Calculated properties

PET-OMat-S (machine-learned potential) predicts that CaPt6Ti (P4/mmm) has an average volume per atom of 16.2 Å3/atom.
PBEsol gives AsGa2In2P3 (Pm) (-0.75% biaxial strain in the (001) plane) an average volume per atom of 23.1 Å3/atom.
rVV10 predicts that C7H10N2O2 (P-1) (at 4 GPa) (remark: doubtful: the cell isn't fully relaxed) has an average volume per atom of 7.1 Å3/atom. As measured, C7H10N2O2 (P-1) at ambient pressure has a volume of 8.66 Å³/atom (150 K, diffraction).
HSE12s gives Ca2P3Pd2Pt2 (I-4m2) an average volume per atom of 17.8 Å3/atom.
PET-OMat-S+D3(BJ) (machine-learned potential) predicts that MoSe6W2 (P-6m2) has an average volume per atom of 20.4 Å3/atom.
PET-OMAD-S (machine-learned potential) predicts that Al5GaInN7 (R3m) has an average volume per atom of 11.3 Å3/atom.
r²SCAN gives α-cristobalite GeO2 (P41212) (+1.6% biaxial strain in the (100) plane) an average volume per atom of 15.1 Å3/atom. When unstrained GeO2 (P42/mnm) is measured, the volume is 9.26 Å³/atom (diffraction).
LDA gives C20H8F2Mn2O8S2 (P-1) an average volume per atom of 11.7 Å3/atom.
PBEsol gives Mn3Pt (P-4m2) (-1.6% uniaxial strain along [100]) an average volume per atom of 12.5 Å3/atom. In the lab, unstrained Mn3Pt (Pm-3m) shows a volume of 14.08 Å³/atom (diffraction).
PET-OMat-S+D3(BJ) (machine-learned potential) predicts that O5Pr2S2Zr2 (I4/mmm) (at 2.5 GPa) has an average volume per atom of 17.2 Å3/atom.
HSE03 gives Ti5Mo4 (P-3m1) (+2.4% biaxial strain in the (10-10) plane) an average volume per atom of 16.2 Å3/atom.
LDA gives Cd3STe2 (Imm2) (-3% biaxial strain in the (001) plane) an average volume per atom of 29.3 Å3/atom.
EAM (force field) predicts that AgNi7 (Fm-3m) has an average volume per atom of 11.8 Å3/atom.
MACE-MPA-0 (machine-learned potential) predicts that HfCrPt6 (P4/mmm) has an average volume per atom of 15.8 Å3/atom.
PBEsol predicts that In3AlP4 (R-3m) (+3% uniaxial strain along [0001]) has an average volume per atom of 19.4 Å3/atom.
HISS gives FePt9W2 (P4/mmm) an average volume per atom of 14.9 Å3/atom.
PET-OMAD-S (machine-learned potential) gives Tl2PdSe2 (Immm) an average volume per atom of 25.2 Å3/atom.
PET-MAD-S 1.6+D3(BJ) (machine-learned potential) predicts that stibnite-type Bi2S3 has an average volume per atom of 25.0 Å3/atom. Experimentally, Bi2S3 (Pnma) has a volume of 24.91 Å³/atom (diffraction).
PET-OMat-S (machine-learned potential) predicts that La6YSe8 (Fm-3m) has an average volume per atom of 29.8 Å3/atom.
r²SCAN gives Ga2N3Ti5 (R-3m) (at 4 GPa) an average volume per atom of 12.0 Å3/atom.
PBEsol gives B6V5 (Cmmm) (-1.2% biaxial strain in the (001) plane) an average volume per atom of 8.4 Å3/atom.
r²SCAN gives Ca2LaSbO6 (P21/c) an average volume per atom of 14.0 Å3/atom.
r²SCAN predicts that Hf3Mo2C2N3 (R3m) (at 5 GPa) has an average volume per atom of 11.2 Å3/atom.
r²SCAN+D3(BJ) predicts that C12H14N4O6Zn (P-1) (at 0.5 GPa) has an average volume per atom of 9.0 Å3/atom. As measured, C12H14N4O6Zn (P-1) at ambient pressure has a volume of 10.34 Å³/atom (273 K, diffraction).